Calculated properties

compound  symmetry  system  theory  K0 [GPa]  measured
Hf1 Ta1  Cmmm  -  GGA-PBEsol  151  -
Br4 Cd1 Hg1  P-4m2  -  PBE+D3  15  -
ScIn3C3  P63/mmc  -  GGA-PBE  112  -
Ag1 Fe1  P4/mmm  -  GGA-PBE  121  -
Br1 P1 Sr1  I4mm  -  MACE-MPA-0 (machine-learned potential)  16  -
Mo1 Se1 Te1  P-6m2  -  PET-OMat-S+D3(BJ) (machine-learned potential)  55  -
Al1 Ga3 P4  P-4m2  -  PET-MAD-S 1.6 (machine-learned potential)  79  -
Ag1 Al8 Cu4 Ir3  Cm  -  PET-OMAD-S (machine-learned potential)  137  -
Zn4Te3Se  Pm-3m  -  SevenNet-l3i5 (machine-learned potential)  57  -
cubic AlN  F-43m  -  r²SCAN  213  AlN (P63mc): bulk modulus = 200 GPa (polycrystal, ultrasonic)
O1 Sb2 Y4  I4/mmm  -  MACE-MPA-0 (machine-learned potential)  77  -
Sc4GaN5  Immm  -  SevenNet-0 (machine-learned potential)  206  -
Al1 As5 Ga3 In1  Imm2  -  SevenNet-0 (machine-learned potential)  55  -
Se2 Te1 Zn3  P-3m1  -  PBE+D3(BJ)  73  -
Ba2 O6 Pb1 Ti1  P4/mmm  -  MACE-MPA-0 (machine-learned potential)  122  -
Ti3InN4  Pm-3m  on the lattice of Hf3InN4  MACE-MPA-0 (machine-learned potential)  128  -
Sr2TaSnO6  P4/mmm  -  MACE-MPA-0 (machine-learned potential)  73  -
GaAl2NSb2  Imm2  -  PET-OMAD-S (machine-learned potential)  69  -
Co3 Mo1 Rh3 Ti1  P4mm  -  GGA-PBEsol  272  -
B3 ZnO  -  -  LDA  163  ZnO (wurtzite, P63mc): bulk modulus = 139.4 GPa
NaNbSe2  P63/mmc  -  PET-OMat-S (machine-learned potential)  66  -
Hg2STe  R3m  -  GGA-PBEsol  48  -
HgMg4Te5  I-4  -  PET-OMat-S (machine-learned potential)  33  -
L12 PtCu3  -  in the PtNi3 lattice  SevenNet-l3i5 (machine-learned potential)  254  -